When SiP (#12) is calculated with rev-vdW-DF2, the volume is 20.2 Å³/atom. In the lab, SiP (Cmc21) shows a volume of 20.64 Å³/atom (293 K, diffraction). We ran DFT-PBEsol on Mn<sub>2</sub>Fe<sub>3</sub>Ge (#194) and found that its bulk modulus is 182 GPa. We ran vdW-DF2 on C<sub>20</sub>H<sub>14</sub>N<sub>2</sub> (#2) (remark: doubtful) and found that its hole mass (harmonic mean over directions) is 3.246 m_e. When ReNi2Pd2Cu3 (P4mm) is calculated with PBEsol+DMFT, the largest lasting moment of a d shell in the paramagnet is 0.130 μB, the largest instantaneous moment of a d shell is 1.036 μB and the mass enhancement of the quasiparticles is 1.191. We ran mBEEF on Y2AuMg (Fm-3m) (-1% biaxial strain in the (111) plane) and found that its density of states within about 0.2 eV of the Fermi level is 0.701 states/eV per atom, its mean Fermi velocity is 4.053 10⁵ m/s, its energy relative to the unstrained cell is 1.986 meV/atom and its mean in-plane stress, positive in tension is -1.275 GPa. When MgZnSi (#194) is calculated with DFT-PBEsol (remark: without LO-TO splitting), the highest zone-center phonon frequency is 348 cm-1. When NiPb<sub>4</sub> (#152) (in the NiSn<sub>4</sub> lattice) is calculated with DFT-HSE06, the computed band gap is 0.00 eV. When MgCd<sub>3</sub>Zn<sub>2</sub>S<sub>6</sub> (#156) is calculated with DFT-r2SCAN, the hole mass (harmonic mean over directions) is 0.570 m_e. When cubic Laves phase LaFe<sub>2</sub> is calculated with DFT-PBEsol, the formation energy is 0.10 eV/atom. We ran DFT-PBEsol on Zn<sub>2</sub>CdHg<sub>2</sub>Se<sub>2</sub>Te<sub>3</sub> (#1) (59% unlike-species pairs, P1 ordering) and found that its formation energy is -0.35 eV/atom. When NbO<sub>2</sub> (#141) (under biaxial strain of +1.5% in the (001) plane) is calculated with DFT-r2SCAN, the density of states within about 0.2 eV of the Fermi level is 0.269 states/eV per atom, the energy relative to the unstrained cell is 10.94 meV/atom and the mean in-plane stress, positive in tension is 9.793 GPa. We ran BEEF-vdW on KRhCl<sub>6</sub> (#148) and found that its formation energy is -0.86 eV/atom. When Hg5ZnSe5Te (P3) (+2% biaxial strain in the (0001) plane) is calculated with r2SCAN50, the computed band gap is 2.40 eV. We ran DFT-PBEsol on BaVCl6 (R-3) (spins parallel) and found that its largest spin moment on one atom is 1.032 μB. We ran DFT-r2SCAN on LuIrAl (#189) (under biaxial strain of -1.2% in the (0001) plane) and found that its volume is 18.2 Å³/atom. When Sr3LiPd3 (Cmcm) is calculated with DFT-PBEsol, the computed band gap is 0.00 eV. When ordered Si<sub>0.5</sub>Ge<sub>0.5</sub> (#115) is calculated with DFT-HSE06, the computed band gap is 1.04 eV. Experimentally, Si0.5Ge0.5 (alloy, amorphous) has an optical gap of 1.43 eV (film, hydrogenated a-Si,Ge:H, about 50 at.% Ge, magnetron sputtered, Tauc plot). We ran DFT-PBEsol on Sn4PbSe5 (I4/m) (-1.2% uniaxial strain along [100]) and found that its energy relative to the unstrained cell is 1.189 meV/atom and its uniaxial stress, positive in tension is -1.161 GPa. We ran WC on CuTa<sub>2</sub>O<sub>6</sub> (#113) and found that its net magnetic moment is 0.11 μB/atom. We ran DFT-HSE06 on CaGeTe<sub>2</sub> (#166) and found that its lattice constant a is 4.360 Å, its lattice constant c is 21.64 Å, its density is 5.144 g/cm³ and its mean distance to the nearest neighbour is 3.061 Å. When Ca<sub>6</sub>In<sub>2</sub>O (#225) (under biaxial strain of +2% in the (110) plane) is calculated with SCAN+rVV10, the density of states within about 0.2 eV of the Fermi level is 0.998 states/eV per atom. When Cu3Au-type CrPt<sub>3</sub> ((110) in-plane biaxial strain of +3%, no out-of-plane cell relaxation) is calculated with CHGNet 0.3.0 (machine-learned potential), the energy relative to the unstrained cell is 35.61 meV/atom and the mean in-plane stress, positive in tension is 11.71 GPa. When FeTi<sub>2</sub>Ga<sub>2</sub> (#127) is calculated with DFT (LDA), the net magnetic moment is 0.16 μB/atom. When C3H6N8O (P21/c) (at 1 GPa) is calculated with PET-OMat-S+D3(BJ) (machine-learned potential), the lowest optical phonon at the zone centre (negative if imaginary) is 51.61 cm⁻¹. When TaMnAl<sub>2</sub> (#123) is calculated with PET-OMat-S (machine-learned potential), the formation energy is -0.25 eV/atom. We ran DFT-PBEsol on Cu3DyB2 (P6/mmm) and found that its net magnetic moment is 0.81 μB/atom. When BaZn<sub>2</sub>As<sub>2</sub> (#164) (under biaxial strain of -2% in the (0001) plane) is calculated with r2SCAN-L, the onset of strong absorption (10 per μm) is 1.585 eV, the reflectance at 589 nm is 40.33 %, the refractive index at 589 nm is 3.938, the extinction coefficient at 589 nm is 1.420, the refractive index at 193 nm is 1.078 and the extinction coefficient at 193 nm is 2.239. We ran DFT-PBEsol on Y<sub>3</sub>Ru<sub>2</sub>Zn<sub>4</sub> (#12) (under biaxial strain of +2% in the (001) plane) and found that its density of states within about 0.2 eV of the Fermi level is 0.577 states/eV per atom, its energy relative to the unstrained cell is 5.716 meV/atom and its mean in-plane stress, positive in tension is 2.475 GPa. When RuO<sub>4</sub> (#15) (+1.5% strain along the [100] axis, no transverse cell relaxation) is calculated with HSE06+D3(BJ), the computed smallest direct gap is 3.588 eV and the median energy of the optical transitions is 6.343 eV. When Mg<sub>3</sub>LuAl<sub>2</sub>N<sub>3</sub>O<sub>3</sub> (#12) is calculated with DFT-PBEsol, the formation energy is -2.00 eV/atom. We ran DFT-r2SCAN on NiPd<sub>5</sub>In<sub>4</sub> (#12) (in the NiAu<sub>5</sub>In<sub>4</sub> lattice) and found that its computed band gap is 0.00 eV. When ZrTiPt<sub>10</sub>P<sub>2</sub> (#139) is calculated with PET-MAD-S 1.6 (machine-learned potential), the formation energy is -0.77 eV/atom.